Computed values

Calculations on PbMg4TeS2Se2 [Cm] with SOGGA yield a mixing enthalpy with respect to C2/m PbMg4S3Se2 and C2/m PbMg4Te3Se2 of 10.59 meV atom⁻¹.
With HSE06+BSE, we obtain for CaO2 [Cmcm] (-1.5% isotropic strain within the (001) plane) a binding energy E_bind of the lowest momentum-direct exciton of 2.595 eV.
Calculations on Nb3Mo3PtAl [R3] with MACE-MPA-0 (machine-learned potential) yield an arithmetic mean of the Voigt and Reuss shear moduli of 87.38 GPa, an aggregate Young's modulus Y (VRH) of 228.8 GPa, a C11 of 315.2 GPa, a C12 of 143.3 GPa, a C13 of 150.6 GPa and a C33 of 282.3 GPa.
With PET-OMat-S (machine-learned potential), we obtain for ordered Mg0.5Cd0.5As2 [P222_1] (SL with (m, n) = (2, 2)) an atomic volume of 25.7 Å³ per atom.
Calculations on Hf4RuCo [I422] with PET-OMat-S (machine-learned potential) yield an atomic volume of 18.9 Å³ per atom.
With DFT-PBEsol, we obtain for BaAl2Se2Te2 [Cccm] a formation energy per atom of -1.06 eV per atom.
With DFT-PBEsol, we obtain for BiGaO3 [Cm] (+2% isotropic strain within the (001) plane) an energy relative to the unstrained structure of 6.409 meV atom⁻¹ and a half-trace of the in-plane stress tensor (compression negative) of 3.894 GPa.
Calculations on Al4NPSb2 [Pm] with DFT-r2SCAN yield an atomic volume of 21.1 Å³ per atom.
In the lab, unstrained InGaO3 (β-Ga2O3 type, C2/m) shows a band gap of 3.3 eV (approximate). Calculations on InGaO3 II ([0001], [11-20] shear strain component = +1.5%) with HSE12 yield a calculated electronic band gap of 3.79 eV.
Experiment gives Tl3SbS3 (R3m) a highest zone-centre phonon of 326 cm⁻¹ (powder, 77 K, infrared absorption). With DFT-r2SCAN, we obtain for Tl3SbS3 [R3m] (remark: without LO-TO splitting) a highest Γ-point phonon frequency of 323 cm^-1.
Calculations on Al5N2As3 [Cm] with PET-OMAD-S (machine-learned potential) yield an atomic volume of 16.8 Å³ per atom.
Calculations on Au3In2Sn [R32] with DFT-PBEsol (remark: without LO-TO splitting) yield a highest Γ-point phonon frequency of 154 cm^-1.
Calculations on RbKO [R-3m] with DFT-r2SCAN yield a lowest zone-center optical phonon frequency (negative if imaginary) of 81.63 cm^-1, an orientation-averaged phonon thermal conductivity at 300 K of 1.883 W/(m·K), a lattice thermal conductivity perpendicular to the c axis at 300 K of 1.914 W/(m·K), a c-axis κ_lat at 300 K of 1.820 W/(m·K) and a directionally averaged lattice thermal conductivity at 300 K without isotope scattering of 1.886 W/(m·K).
Calculations on SrSnF6 [P312] with r2SCAN+D3(BJ)-ATM yield a total (electronic + ionic) dielectric constant of 6.2.
With DFT (LDA), we obtain for LiInRuH6 [P312] a formation energy per atom of -0.21 eV per atom.
With DFT-PBEsol, we obtain for Ir6Zn3Al2Ga [Immm] ([001], [010] shear strain component = +3.6%) a lowest zone-center optical phonon frequency (negative if imaginary) of 80.53 cm^-1.
With DFT-PBEsol, we obtain for Ru6Ge2Si [P-6] a density ρ of 10.40 g/cm^3, an average distance from each atom to its closest neighbor of 2.403 Å, an a-axis length of 6.135 Å, a lattice parameter c of 3.819 Å and an avg. 1NN shell distance (Ru site) of 2.669 Å.
Calculations on Sc2WN4 [Fddd] with DFT (LDA) yield an atomic volume of 12.4 Å³ per atom.
Calculations on AlGa2NAs2 [Imm2] with r2SCAN+D3(BJ)-ATM yield an atomic volume of 17.9 Å³ per atom.
Calculations on Ta2ZrMoP4 [Pmm2] with DFT-PBEsol yield an atomic volume of 15.7 Å³ per atom.
With CAM-B3LYP+SOC, we obtain for Sb2O5 [Fdd2] (+1% biaxial strain in the (001) plane) a calculated smallest direct gap of 5.657 eV.
Calculations on ordered ZnS0.5Se0.5 [P-4m2] with DFT-r2SCAN yield an orientation-averaged phonon thermal conductivity at 300 K of 17.05 W/(m·K), a lattice thermal conductivity perpendicular to the c axis at 300 K of 17.62 W/(m·K) and a directionally averaged lattice thermal conductivity at 300 K without isotope scattering of 17.96 W/(m·K).
Calculations on Y2CrN [R-3m] (-1.5% isotropic strain within the (0001) plane) with DFT-PBEsol yield an atomic volume of 18.5 Å³ per atom.
Calculations on Ga2Se2Te [R-3m] with r2SCAN+rVV10 yield an electronic DOS in a window of about ±0.2 eV centered on the Fermi energy of 0.255 states/eV per atom.
With DFT-PBEsol, we obtain for ordered InP0.4As0.6 [Cm] (remark: without LO-TO splitting) a highest Γ-point phonon frequency of 314 cm^-1.
With MACE-MPA-0 (machine-learned potential), we obtain for Pt2PdSn [P4/mmm] an arithmetic mean of the Voigt and Reuss shear moduli of 54.14 GPa, an aggregate Young's modulus Y (VRH) of 147.8 GPa, a highest Γ-point phonon frequency of the simulation cell of 179.9 cm^-1, a Poisson's ratio (Voigt–Reuss–Hill average) of 0.364, a polycrystalline longitudinal sound velocity of 4.072 km s⁻¹ and a shear sound speed (polycrystalline) of 1.880 km s⁻¹.
Calculations on ordered NaCaAs0.5P0.5 [P-4m2] with DFT-PBEsol yield a C44 of 21.06 GPa, a Poisson's ratio (Voigt–Reuss–Hill average) of 0.241, a polycrystalline longitudinal sound velocity of 5.289 km s⁻¹, a shear sound speed (polycrystalline) of 3.090 km s⁻¹ and a Debye temperature from elastic constants of 343.8 K.
With PBE0, we obtain for CsRbLi2Te2 [P4mm] an atomic volume of 34.1 Å³ per atom.
With DD-r2SCANH+SOC, we obtain for In5Al2P4As3 [R3m] a calculated smallest direct gap of 1.355 eV.
Calculations on TiVC2 [R-3m] with WC yield a calculated electronic band gap of 0.00 eV.
Calculations on RhNiAl2 [Fm-3m] with DFT-PBEsol (remark: without LO-TO splitting) yield a highest Γ-point phonon frequency of 335 cm^-1.
Calculations on V2Al [Cmcm] (pressurized to 9 GPa) with r2SCAN-L yield an atomic volume of 13.2 Å³ per atom.